DFT results

ScLuO3 (space group R-3c) by DFT-PBE → E_f -3.38 eV atom⁻¹
Ru9Rh (space group P-6m2), -3% biaxial strain in the (0001) plane, other dimensions held by GFN1-xTB (tight binding) → strain-induced change in total energy 46.33 meV atom⁻¹, average in-plane normal stress (+ tensile, − compressive) -19.56 GPa
AuO2F6 (space group P-1) by r2SCAN+D3(BJ) → volume 12.5 Å^3/atom [observed: volume = 13.27 Å³/atom (diffraction)]
NbTe2 (space group P63/mmc) by PBE+D3(BJ) → E_f -0.45 eV atom⁻¹
NbTiBa2O6 (space group P4/mmm), at 10 GPa by DFT-PBEsol → volume 12.4 Å^3/atom
CrTaN2 (space group P-3m1), on the lattice of TaMoN2 by DFT (LDA) → DOS within ~0.2 eV of EF 0.635 states/eV per atom, average band velocity magnitude at EF 3.642 10⁵ m/s, largest local magnetic moment (spin contribution) 0.000 Bohr magnetons
ordered Ge0.5Si0.5N (space group P3m1) by MACE-MPA-0+D3(BJ) (machine-learned potential) (remark: without LO-TO splitting) → highest-frequency Γ mode without LO–TO splitting 728 cm-1
V3WO8 (space group P2/m) by DFT-PBEsol (remark: doubtful) → largest local magnetic moment (spin contribution) 1.347 Bohr magnetons
HfSiC2 (space group R3m) by DFT-PBE (remark: doubtful) → average electron effective mass 0.45 m₀
SnMg2Cd (space group F-43m) by PET-OMat-S (machine-learned potential) → lowest optical phonon frequency at Γ (imaginary shown as negative) 73.08 cm-1
ordered Ga0.5Al0.5N (space group Pmmn) by MACE-MPA-0 (machine-learned potential) → volume 9.1 Å^3/atom
ordered W0.5Mo0.5Te2, two-dimensional crystal by LDA+SOC → ionization energy 4.87 eV